Computed values

Crystal	Space group	Case	Functional	Remark	Result	lab value
wurtzite BP	-	biaxially strained by +1% in the (101̄0) plane	PBEsol on HSE06 bands with spin–orbit coupling	doubtful	orientation-averaged electron mobility at 300 K 2995 cm²/(V s); electron mobility (strain-plane average, 300 K) 3307 cm²/(V s); electron mobility perpendicular to the strained plane at 300 K 2370 cm²/(V s); hole mobility at 300 K averaged over x, y and z 3290 cm²/(V s); 300 K average hole mobility in the plane of the applied strain 2243 cm²/(V s); mobility of holes along the normal to the strained plane at T = 300 K 5384 cm²/(V s)	unstrained BP (zincblende, F-43m): electron mobility = 40 cm²/(V s) (300 K, approximate), hole mobility = 500 cm²/(V s) (300 K, heavy holes)
Y2O2Se	P-3m1	+1.2% biaxial strain in the (0001) plane	PBEsol on HSE06 bands with spin–orbit coupling	-	orientation-averaged electron mobility at 300 K 45.22 cm²/(V s); electron mobility (strain-plane average, 300 K) 47.72 cm²/(V s); electron mobility perpendicular to the strained plane at 300 K 40.23 cm²/(V s); hole mobility at 300 K averaged over x, y and z 28.86 cm²/(V s); 300 K average hole mobility in the plane of the applied strain 39.86 cm²/(V s); mobility of holes along the normal to the strained plane at T = 300 K 6.841 cm²/(V s)	-
half-Heusler SnPdHf	-	biaxially strained by +2.4% in the (111) plane	PBEsol on HSE06 bands with spin–orbit coupling	-	orientation-averaged electron mobility at 300 K 191.3 cm²/(V s); electron mobility (strain-plane average, 300 K) 203.8 cm²/(V s); electron mobility perpendicular to the strained plane at 300 K 166.3 cm²/(V s); hole mobility at 300 K averaged over x, y and z 217.6 cm²/(V s); 300 K average hole mobility in the plane of the applied strain 130.2 cm²/(V s); mobility of holes along the normal to the strained plane at T = 300 K 392.5 cm²/(V s)	-
ordered Cs₀.₅K₀.₅LiSe	P4mm	-	PBEsol on HSE06 bands with spin–orbit coupling	-	orientation-averaged electron mobility at 300 K 68.11 cm²/(V s); mobility of electrons within the basal plane at T = 300 K 70.02 cm²/(V s); c-axis electron mobility at 300 K 64.27 cm²/(V s)	-
ZnSiN₂	P3m1	+1.5% [112̄0] uniaxial strain	PBEsol on HSE06 bands with spin–orbit coupling	-	orientation-averaged electron mobility at 300 K 484.4 cm²/(V s); electron mobility along the stress direction at 300 K 543.1 cm²/(V s); average electron mobility perpendicular to the stress at 300 K 455.1 cm²/(V s); hole mobility at 300 K averaged over x, y and z 42.48 cm²/(V s); longitudinal hole mobility μh (along the stress, T = 300 K) 31.32 cm²/(V s); mean hole mobility transverse to the applied stress at 300 K 48.05 cm²/(V s)	-
AlB2N3	Imm2	-	PBEsol on HSE06 bands with spin–orbit coupling	-	orientation-averaged electron mobility at 300 K 712.0 cm²/(V s); electron mobility (strain-plane average, 300 K) 734.9 cm²/(V s); electron mobility perpendicular to the strained plane at 300 K 666.3 cm²/(V s); hole mobility at 300 K averaged over x, y and z 170.3 cm²/(V s); 300 K average hole mobility in the plane of the applied strain 243.4 cm²/(V s); mobility of holes along the normal to the strained plane at T = 300 K 24.09 cm²/(V s)	-
ordered Sn₀.₂₅Si₀.₇₅	Pmmn	-4.5% [010] uniaxial strain	PBEsol on HSE06 bands with spin–orbit coupling	doubtful	orientation-averaged electron mobility at 300 K 423.4 cm²/(V s); electron mobility along the stress direction at 300 K 271.2 cm²/(V s); average electron mobility perpendicular to the stress at 300 K 499.5 cm²/(V s); hole mobility at 300 K averaged over x, y and z 2167 cm²/(V s); longitudinal hole mobility μh (along the stress, T = 300 K) 3939 cm²/(V s); mean hole mobility transverse to the applied stress at 300 K 1282 cm²/(V s)	-
hexagonal CdSe	-	biaxially strained by +2% in the (101̄0) plane	PBEsol on HSE06 bands with spin–orbit coupling	-	orientation-averaged electron mobility at 300 K 710.6 cm²/(V s); electron mobility (strain-plane average, 300 K) 717.7 cm²/(V s); electron mobility perpendicular to the strained plane at 300 K 696.4 cm²/(V s); hole mobility at 300 K averaged over x, y and z 50.52 cm²/(V s); 300 K average hole mobility in the plane of the applied strain 31.73 cm²/(V s); mobility of holes along the normal to the strained plane at T = 300 K 88.10 cm²/(V s)	unstrained CdSe (P63mc): electron mobility = 650 cm²/(V s) (298 K), hole mobility = 50 cm²/(V s) (300 K)
GaAl3N4	R3m	-1% biaxial strain in the (0001) plane	PBEsol on HSE06 bands with spin–orbit coupling	-	orientation-averaged electron mobility at 300 K 511.2 cm²/(V s); electron mobility (strain-plane average, 300 K) 496.9 cm²/(V s); electron mobility perpendicular to the strained plane at 300 K 539.8 cm²/(V s); hole mobility at 300 K averaged over x, y and z 30.28 cm²/(V s); 300 K average hole mobility in the plane of the applied strain 45.38 cm²/(V s); mobility of holes along the normal to the strained plane at T = 300 K 0.089 cm²/(V s)	Al0.75Ga0.25N (alloy, P63mc): electron mobility = 26 cm²/(V s) (film, 5.6e+18 carriers per cm³, n-type, Si-doped)
AlGa₂As₃	I4̄m2	-	PBEsol on HSE06 bands with spin–orbit coupling	-	orientation-averaged electron mobility at 300 K 4931 cm²/(V s); mobility of electrons within the basal plane at T = 300 K 5043 cm²/(V s); c-axis electron mobility at 300 K 4707 cm²/(V s); hole mobility at 300 K averaged over x, y and z 310.6 cm²/(V s); hole mobility in the ab plane at 300 K 310.9 cm²/(V s); μh (∥ c, 300 K) 310.1 cm²/(V s)	-
ordered Ge₀.₂₅Si₀.₇₅	P3m1	biaxially strained by -2.4% in the (0001) plane	PBEsol on HSE06 bands with spin–orbit coupling	doubtful	orientation-averaged electron mobility at 300 K 873.1 cm²/(V s); electron mobility (strain-plane average, 300 K) 767.4 cm²/(V s); electron mobility perpendicular to the strained plane at 300 K 1084 cm²/(V s); hole mobility at 300 K averaged over x, y and z 4683 cm²/(V s); 300 K average hole mobility in the plane of the applied strain 5933 cm²/(V s); mobility of holes along the normal to the strained plane at T = 300 K 2182 cm²/(V s)	-
Mg2SeTe	R-3m	-	PBEsol on HSE06 bands with spin–orbit coupling	-	orientation-averaged electron mobility at 300 K 177.9 cm²/(V s); mobility of electrons within the basal plane at T = 300 K 179.5 cm²/(V s); c-axis electron mobility at 300 K 174.8 cm²/(V s); electron mobility (strain-plane average, 300 K) 179.5 cm²/(V s); electron mobility perpendicular to the strained plane at 300 K 174.8 cm²/(V s); hole mobility at 300 K averaged over x, y and z 61.28 cm²/(V s)	-
defect zinc-blende Si₃P₄	-	biaxially strained by -0.75% in the (110) plane	PBEsol on HSE06 bands with spin–orbit coupling	doubtful	orientation-averaged electron mobility at 300 K 319.9 cm²/(V s); electron mobility (strain-plane average, 300 K) 253.3 cm²/(V s)	-
Al₂Ga₂N₃P	Cmm2	biaxially strained by +1% in the (001) plane	PBEsol on HSE06 bands with spin–orbit coupling	-	orientation-averaged electron mobility at 300 K 869.2 cm²/(V s); electron mobility (strain-plane average, 300 K) 906.4 cm²/(V s); electron mobility perpendicular to the strained plane at 300 K 794.7 cm²/(V s); hole mobility at 300 K averaged over x, y and z 95.76 cm²/(V s); 300 K average hole mobility in the plane of the applied strain 97.70 cm²/(V s); mobility of holes along the normal to the strained plane at T = 300 K 91.87 cm²/(V s)	-
ZnTe	P-3m1	-	PBEsol on HSE06 bands with spin–orbit coupling	-	orientation-averaged electron mobility at 300 K 436.1 cm²/(V s); mobility of electrons within the basal plane at T = 300 K 609.2 cm²/(V s); c-axis electron mobility at 300 K 89.92 cm²/(V s); hole mobility at 300 K averaged over x, y and z 145.9 cm²/(V s); hole mobility in the ab plane at 300 K 174.8 cm²/(V s); μh (∥ c, 300 K) 88.00 cm²/(V s)	ZnTe (F-43m): electron mobility = 340 cm²/(V s) (298 K), hole mobility = 0.01 m²/(V s) (300 K, p-type), hole mobility = 100 cm²/(V s) (298 K); ZnTe (sphalerite, F-43m): electron mobility = 340 cm²/(V s) (298 K)
cubic Li₃Sb	-	biaxially strained by +2% in the (001) plane	PBEsol on HSE06 bands with spin–orbit coupling	-	orientation-averaged electron mobility at 300 K 136.8 cm²/(V s); electron mobility (strain-plane average, 300 K) 159.2 cm²/(V s); electron mobility perpendicular to the strained plane at 300 K 91.91 cm²/(V s)	-
Ge3Si	P-4m2	at 2 GPa	PBEsol on HSE06 bands with spin–orbit coupling	doubtful	orientation-averaged electron mobility at 300 K 482.7 cm²/(V s); mobility of electrons within the basal plane at T = 300 K 424.5 cm²/(V s); c-axis electron mobility at 300 K 599.1 cm²/(V s); hole mobility at 300 K averaged over x, y and z 1779 cm²/(V s); hole mobility in the ab plane at 300 K 1762 cm²/(V s); μh (∥ c, 300 K) 1815 cm²/(V s)	Si0.25Ge0.75 (alloy, Fd-3m): electron mobility = 370 cm²/(V s) (2.9e+16 carriers per cm³)
GaAlB2N4	R3m	at 5 GPa	PBEsol on HSE06 bands with spin–orbit coupling	-	orientation-averaged electron mobility at 300 K 242.9 cm²/(V s); mobility of electrons within the basal plane at T = 300 K 210.4 cm²/(V s); c-axis electron mobility at 300 K 307.9 cm²/(V s); hole mobility at 300 K averaged over x, y and z 30.78 cm²/(V s); hole mobility in the ab plane at 300 K 45.08 cm²/(V s); μh (∥ c, 300 K) 2.173 cm²/(V s)	-
monoclinic InSe	C2/m	-	PBEsol on HSE06 bands with spin–orbit coupling	-	orientation-averaged electron mobility at 300 K 179.0 cm²/(V s); hole mobility at 300 K averaged over x, y and z 139.7 cm²/(V s)	InSe (hexagonal): electron mobility = 900 cm²/(V s); InSe (phase not stated): hole mobility = 5 cm²/(V s)
delta-TaNO	-	biaxially strained by -1.5% in the (001) plane	PBEsol on HSE06 bands with spin–orbit coupling	-	orientation-averaged electron mobility at 300 K 155.6 cm²/(V s); electron mobility (strain-plane average, 300 K) 210.2 cm²/(V s); electron mobility perpendicular to the strained plane at 300 K 46.43 cm²/(V s); hole mobility at 300 K averaged over x, y and z 85.43 cm²/(V s); 300 K average hole mobility in the plane of the applied strain 101.9 cm²/(V s); mobility of holes along the normal to the strained plane at T = 300 K 52.45 cm²/(V s)	-
ordered In₀.₅Al₀.₅Sb	R3m	biaxially strained by +0.75% in the (0001) plane	PBEsol on HSE06 bands with spin–orbit coupling	-	orientation-averaged electron mobility at 300 K 7813 cm²/(V s); electron mobility (strain-plane average, 300 K) 8262 cm²/(V s); electron mobility perpendicular to the strained plane at 300 K 6914 cm²/(V s); hole mobility at 300 K averaged over x, y and z 547.8 cm²/(V s); 300 K average hole mobility in the plane of the applied strain 690.3 cm²/(V s); mobility of holes along the normal to the strained plane at T = 300 K 262.9 cm²/(V s)	unstrained In0.5Al0.5Sb (alloy, F-43m): hole mobility = 80 cm²/(V s) (298 K)
CuPt-ordered Ga₀.₅Al₀.₅As	-	-	PBEsol on HSE06 bands with spin–orbit coupling	doubtful	orientation-averaged electron mobility at 300 K 3872 cm²/(V s); mobility of electrons within the basal plane at T = 300 K 4315 cm²/(V s); c-axis electron mobility at 300 K 2986 cm²/(V s); electron mobility (strain-plane average, 300 K) 4315 cm²/(V s); electron mobility perpendicular to the strained plane at 300 K 2986 cm²/(V s); hole mobility at 300 K averaged over x, y and z 248.1 cm²/(V s)	-
ordered Ga₀.₂₅Sc₀.₂₅In₀.₅N	Cm	-	PBEsol on HSE06 bands with spin–orbit coupling	-	orientation-averaged electron mobility at 300 K 929.7 cm²/(V s); hole mobility at 300 K averaged over x, y and z 106.2 cm²/(V s)	-
ordered Mg₀.₅Cd₀.₅S	P3m1	-1% [11̄00] uniaxial strain	PBEsol on HSE06 bands with spin–orbit coupling	-	orientation-averaged electron mobility at 300 K 263.2 cm²/(V s); electron mobility along the stress direction at 300 K 270.1 cm²/(V s); average electron mobility perpendicular to the stress at 300 K 259.8 cm²/(V s); hole mobility at 300 K averaged over x, y and z 21.16 cm²/(V s); longitudinal hole mobility μh (along the stress, T = 300 K) 38.55 cm²/(V s); mean hole mobility transverse to the applied stress at 300 K 12.46 cm²/(V s)	-
wurtsalt ZrZnN₂	-	biaxially strained by +1.5% in the (0001) plane	PBEsol on HSE06 bands with spin–orbit coupling	-	orientation-averaged electron mobility at 300 K 20.61 cm²/(V s); electron mobility (strain-plane average, 300 K) 27.05 cm²/(V s); electron mobility perpendicular to the strained plane at 300 K 7.732 cm²/(V s); hole mobility at 300 K averaged over x, y and z 99.10 cm²/(V s); 300 K average hole mobility in the plane of the applied strain 125.3 cm²/(V s); mobility of holes along the normal to the strained plane at T = 300 K 46.64 cm²/(V s)	-
AlBN₂	Cm	-	PBEsol on HSE06 bands with spin–orbit coupling	-	orientation-averaged electron mobility at 300 K 151.1 cm²/(V s); electron mobility (strain-plane average, 300 K) 159.2 cm²/(V s); electron mobility perpendicular to the strained plane at 300 K 134.9 cm²/(V s)	-
AlGaScN₃	I4mm	external pressure of 4 GPa	PBEsol on HSE06 bands with spin–orbit coupling	-	orientation-averaged electron mobility at 300 K 254.5 cm²/(V s); mobility of electrons within the basal plane at T = 300 K 380.8 cm²/(V s); c-axis electron mobility at 300 K 1.743 cm²/(V s); hole mobility at 300 K averaged over x, y and z 186.6 cm²/(V s); hole mobility in the ab plane at 300 K 233.7 cm²/(V s); μh (∥ c, 300 K) 92.22 cm²/(V s)	-
RhRbSe₂	R3̄m	-	PBEsol on HSE06 bands with spin–orbit coupling	-	orientation-averaged electron mobility at 300 K 255.0 cm²/(V s); mobility of electrons within the basal plane at T = 300 K 320.6 cm²/(V s); c-axis electron mobility at 300 K 123.7 cm²/(V s)	-
InAlN2	P3m1	-	PBEsol on HSE06 bands with spin–orbit coupling	-	orientation-averaged electron mobility at 300 K 981.5 cm²/(V s); mobility of electrons within the basal plane at T = 300 K 960.1 cm²/(V s); c-axis electron mobility at 300 K 1024 cm²/(V s); hole mobility at 300 K averaged over x, y and z 37.15 cm²/(V s); hole mobility in the ab plane at 300 K 47.34 cm²/(V s); μh (∥ c, 300 K) 16.77 cm²/(V s)	-
Mg₃BN₃	P4/mmm	biaxially strained by -1% in the (001) plane	PBEsol on HSE06 bands with spin–orbit coupling	-	orientation-averaged electron mobility at 300 K 185.2 cm²/(V s); electron mobility (strain-plane average, 300 K) 223.7 cm²/(V s); electron mobility perpendicular to the strained plane at 300 K 108.1 cm²/(V s)	-
Ca3SeTe2	P-3m1	-	PBEsol on HSE06 bands with spin–orbit coupling	-	orientation-averaged electron mobility at 300 K 77.95 cm²/(V s); mobility of electrons within the basal plane at T = 300 K 78.41 cm²/(V s); c-axis electron mobility at 300 K 77.04 cm²/(V s); hole mobility at 300 K averaged over x, y and z 65.86 cm²/(V s); hole mobility in the ab plane at 300 K 80.60 cm²/(V s); μh (∥ c, 300 K) 36.36 cm²/(V s)	-
SrTe	P63/mmc	-	PBEsol on HSE06 bands with spin–orbit coupling	-	orientation-averaged electron mobility at 300 K 50.70 cm²/(V s); mobility of electrons within the basal plane at T = 300 K 55.86 cm²/(V s); c-axis electron mobility at 300 K 40.38 cm²/(V s); hole mobility at 300 K averaged over x, y and z 60.86 cm²/(V s); hole mobility in the ab plane at 300 K 69.88 cm²/(V s); μh (∥ c, 300 K) 42.82 cm²/(V s)	-